Computed values

NbTi3Si4 (space group Pmmm, #47) / PW91 / volume: 15.1 Å³ per atom
Ti3AlSi (space group Pm-3m, #221) / PBEsol / volume: 18.8 Å³ per atom
Ba4Zn2AsPBi2 (space group Cm) / PET-OMat-S+D3(BJ) (machine-learned potential) / volume: 33.1 Å³ per atom
8H-SiC, +1.5% uniaxial strain along [11-20] / PBE / volume: 10.6 Å³ per atom [measured: unstrained SiC (8-layer polytype, P63mc): volume 10.34 Å³/atom (diffraction)]
HfCoB (space group Pmma) / PBE / volume: 11.8 Å³ per atom
Pb4SnS5 (space group R-3m, #166) / PET-OMat-S (machine-learned potential) / volume: 26.6 Å³ per atom
C5Si (space group P3m1) / PBEsol / volume: 7.2 Å³ per atom
Sn (space group I4/mmm, #139) / PW91 / volume: 39.0 Å³ per atom [measured: Sn (I41/amd): volume 27.06 Å³/atom (298 K, diffraction)]
FeCoPtNi (space group Pmmm, #47), +1.6% biaxial strain in the (010) plane / optB88-vdW / volume: 12.6 Å³ per atom
Na6BiSbO8 (space group P2, #3), -4.5% biaxial strain in the (100) plane / PBEsol / volume: 11.9 Å³ per atom
HgZn6O7 (space group C2/m, #12) / MACE-MPA-0 (machine-learned potential) / volume: 11.3 Å³ per atom
PbTiS4 (space group Cmmm, #65) / PBEsol / volume: 22.5 Å³ per atom
body-centered cubic Ni / ADP (force field) / volume: 10.6 Å³ per atom [measured: Ni (Fm-3m): volume 10.94 Å³/atom (diffraction)]
TbH2 (space group Fm-3m, #225), -2.25% biaxial strain in the (111) plane / PBEsol (remark: not the ground state) / volume: 11.2 Å³ per atom [measured: unstrained TbH2 (Fm-3m): volume 12.03 Å³/atom (diffraction)]
SrAl6ZrO12 (space group C2, #5) / SevenNet-l3i5+D3(BJ) (machine-learned potential) / volume: 12.0 Å³ per atom
Ga2AlP3 (space group Cm, #8) / PBEsol / volume: 20.2 Å³ per atom
HfSnO4 (space group Pmma, #51), -1.5% biaxial strain in the (100) plane / r2SCAN+D3(BJ)-ATM / volume: 19.9 Å³ per atom
α-Ta5Si3, +0.8% biaxial strain in the (001) plane / PBEsol / volume: 15.8 Å³ per atom [measured: unstrained Ta5Si3 (I4/mcm): volume 15.76 Å³/atom (diffraction)]
Sr2AlBiO6 (space group Fm-3m) / PBE / volume: 13.0 Å³ per atom
fluorite-type AuGa2 / r2SCAN / volume: 19.0 Å³ per atom [measured: volume 18.57 Å³/atom (diffraction)]
Ru5Ir (space group R32, #155), -3% uniaxial strain along [11-20] / vdW-DF-C09 / volume: 13.3 Å³ per atom
ScBN2 (space group P3m1, #156) / rev-vdW-DF2 / volume: 10.4 Å³ per atom
AuCu3-type YIn3 (space group Pm-3m) / r2SCAN / volume: 24.6 Å³ per atom [measured: volume 24.33 Å³/atom (diffraction)]
NbS2 (space group P4_2/mnm, #136) / PBEsol / volume: 19.8 Å³ per atom